DFT results

* CuPt-ordered GaAs0.5Sb0.5 (R3m, #160), substitutional Si on the As site, substitution level 1/7: r2SCAN meta-GGA unit cell dimension a 4.153 angstrom, unit-cell edge length c 20.59 angstrom, average bond length at the dopant site (4 nearest neighbors) 2.421 angstrom, atomic volume change ΔΩ/Ω0 -0.611 %
* Sn4Cu (Ccce, #68), (110) surface plane, slab thickness = 5.6 Å: revPBE E_vac − EF 4.14 eV
* Hf2ZrS4Te2, neutral Te-on-Hf antisite in a sheet, 36-atom cell: PBE+rVV10L E_vac − E_CBM 4.91 eV
* MoTaN2 (P3m1, #156): PET-OMAD-S (machine-learned potential) bulk modulus K 332 GPa
* ordered Mg0.25Zn0.75O (P3m1, #156), substitutional Li on the Mg site (site 1 of 2), 16.7% Li doping: DFT (PBEsol) unit cell dimension a 3.239 angstrom, unit-cell edge length c 20.74 angstrom, average bond length at the dopant site (4 nearest neighbors) 1.979 angstrom, atomic volume change ΔΩ/Ω0 -0.659 %
* alpha-Fe, (111) surface plane, slab thickness = 11.3 Å: EAM (force field) surface energy γ 2.00 J/m^2 [measured: Fe (Im-3m): mean surface energy 2.1 J/m² (generally measured just below the melting point)]
* GaSb, (110) surface plane, slab thickness = 13.2 Å: PBE+rVV10L theoretical lowest direct band-gap energy E_dir 0.514 eV [measured: bulk GaSb (F-43m): band gap 0.8 eV (80 K, optical absorption edge)]
* AlB3N4 (Pm, #6), neutral N monovacancy (site 3 of 4), 32-atom host supercell: HSE06@PBE (remark: doubtful) theoretical max. energy gap near EF 1.188 eV
* MoNbSe4 (P-6m2, #187), neutral Se monovacancy (next to 3 Mo), 24-atom host supercell: r2SCAN+D3(BJ) electronic DOS in a window of about ±0.4 eV centered on the Fermi energy 0.451 states/eV per atom
* ordered Sb2Se0.5Te2.5 (P1, #1), neutral Sb monovacancy (site 3 of 4), 30-atom cell, chemical potentials of the pure elements: PBE+D3(BJ) (remark: doubtful) formation enthalpy 1.46 eV
* ordered Cd0.5Zn0.5Se0.5Te0.5 (P3m1, #156), (11-20) surface plane, slab thickness = 4.4 Å: HSE06@PBE theoretical bandgap energy 3.11 eV
* ordered Sc0.4In0.2Al0.2Ga0.2N (Imm2, #44): DFT-LDA V/N 10.4 Å³ per atom
* CuI (P3m1, #156), two-dimensional crystal, 1 ML: PBEsol+D3(BJ) E_vac − E_CBM 2.15 eV [measured: CuI (F-43m): electron affinity 3 eV]
* antifluorite Mg2Ge, neutral Ge monovacancy, 24-atom simulation cell, Mg-rich chemical potentials: PET-OMat-S (machine-learned potential) formation enthalpy 1.42 eV
* Cd4Mg2S5Se (P3m1, #156), substitutional In on the Mg site (next to 1 S and 3 Se), substitution level 1/6: DFT (PBE) substitution energy E_sub 2.36 eV
* covellite CuS (P63/mmc), neutral Cu vacancy (4-fold site), 36-atom cell, Cu-rich: DFT (PBE) formation enthalpy 0.68 eV